Crystal & Symmetry & System & observed & Method & Remark & Result \\
\hline
ordered Sr₀.₅Ca₀.₅Sb₂ & P1̄, No. 2 & +1% isotropic strain within the (001) plane & - & r2SCAN+rVV10 & doubtful & electronic density of states near the Fermi level (within about 0.4 eV) 0.245 states/eV per atom \\
wolframite-type ScTaO4 & P2/c & +2% uniaxial strain along [100] & - & r2SCAN & - & atomic volume 11.7 Å^3/atom \\
Sn₃Pb₃Si₂ (tin lead silicide) & P3m1, No. 156 & +1% isotropic strain within the (0001) plane & - & HSE06 & - & atomic volume 33.5 Å^3/atom \\
MoSTe & Cm, No. 8 & -1.5% axial strain in the [010] direction & - & r2SCAN+D3(BJ) & - & minimum optical phonon frequency ω_min at the Γ point (imaginary modes negative) 81.57 cm^-1 \\
ordered MgHf₀.₅Ti₀.₅N₂ & P2/m, No. 10 & +0.5% axial strain in the [001] direction & - & PET-OMAD-S (machine-learned potential) & - & E_strained − E_unstrained 0.337 meV per atom; stress along the uniaxial loading direction (positive for tension) 2.052 GPa \\
Pb3Hg2Se3Te2 & Cm & - & - & HSE06 & doubtful: it relaxed to a cell whose proportions differ from the given one's by over 8% & atomic volume 31.1 Å^3/atom \\
SrNiCuSi & P-6m2 & - & - & PET-OMat-S (machine-learned potential) & - & minimum optical phonon frequency ω_min at the Γ point (imaginary modes negative) 46.48 cm^-1 \\
NaYF4 & P4/mmm & - & NaYF4 (alloy, P-6): formation enthalpy -2311 kJ/mol (298 K, oxide melt solution calorimetry) & LDA & - & heat of formation -3.94 eV/atom \\